orthorhombic Zn2Hg2S3Te (No. 47) by r²SCAN -> volume 21 Å³ per atom
GaS (Fm-3m) by MS-B86bl -> volume 18 Å³ per atom; vs experiment: GaS (P63/mmc): volume 21.57 Å³/atom (diffraction)
Co7Cu (Fm-3m) by r²SCAN -> volume 11 Å³ per atom
hexagonal Y-Zn-Pb compound YZnPb (No. 194), under biaxial strain of -2.25% in the (11-20) plane by PET-MAD-S 1.6 (machine-learned potential) -> volume 23 Å³ per atom
orthorhombic Cu-Au-In compound CuAuIn (No. 74) by GGA-PBEsol -> volume 19 Å³ per atom
scheelite-type BaWO4 (I41/a), -1.2% uniaxial strain along [001] by r²SCAN -> volume 17 Å³ per atom
hexagonal NbFeAs (niobium iron arsenide) (No. 189) by r²SCAN (remark: not the ground state; doubtful: it relaxed to a cell whose proportions differ from the given one's by over 8%) -> volume 15 Å³ per atom
Hg2STe (Pmc21) by PET-OMat-S (machine-learned potential) -> volume 32 Å³ per atom
gamma-TiAl (No. 123), -1% uniaxial deformation along [001] by HSE06 -> volume 16 Å³ per atom
orthorhombic GeClF3 (No. 36), external pressure of 3 GPa by r2SCAN+D3(BJ) -> volume 16 Å³ per atom
trigonal BaDyO6I (No. 149) by r²SCAN (remark: doubtful: the cell isn't fully relaxed) -> volume 17 Å³ per atom
tetragonal NaMnAsO4 (No. 82) by GGA-PBEsol -> volume 16 Å³ per atom; vs experiment: NaMnAsO4 (Pnma): volume 12.76 Å³/atom (diffraction)
orthorhombic Ti-Cu-Ga compound Ti2Cu3Ga (No. 65) by HSE06 (remark: doubtful) -> volume 14 Å³ per atom
orthorhombic La2Cd2Ge (lanthanum cadmium germanide) (No. 63), -1.5% uniaxial deformation along [100] by r²SCAN -> volume 28 Å³ per atom
MgZn2O3 (P3m1) by MACE-MPA-0+D3(BJ) (machine-learned potential) -> volume 12 Å³ per atom
rhombohedral LiPrS2 (lithium praseodymium sulfide) (No. 166) by MACE-MPA-0 (machine-learned potential) -> volume 23 Å³ per atom
cubic Pb2AlBiO6 (lead aluminum bismuth oxide) (No. 225) by SOGGA -> volume 13 Å³ per atom
tetragonal CO2 (No. 136), external pressure of 1.5 GPa by LDA -> volume 11 Å³ per atom; vs experiment: CO2 (Pa-3) at ambient pressure: volume 14.82 Å³/atom (150 K, diffraction)
hexagonal LuNi3Si2 (lutetium nickel silicide) (No. 191), under biaxial strain of +0.5% in the (0001) plane by r²SCAN -> volume 13 Å³ per atom
tetragonal Mg-Ni-Al compound MgNi2Al (No. 123) by vdW-DF-cx -> volume 13 Å³ per atom
MnFe6Co (P4/mmm), -0.75% uniaxial strain along [001] by SevenNet-l3i5 (machine-learned potential) -> volume 11 Å³ per atom
cubic VS2 (vanadium sulfide) (No. 205) by rev-vdW-DF2 -> volume 17 Å³ per atom
monoclinic Ba2InTe4 (barium indium telluride) (No. 11), under biaxial strain of +1% in the (001) plane by r²SCAN -> volume 39 Å³ per atom
rhombohedral ordered AlAs0.4Sb0.6 (No. 166), +2% uniaxial deformation along [0001] by r²SCAN -> volume 21 Å³ per atom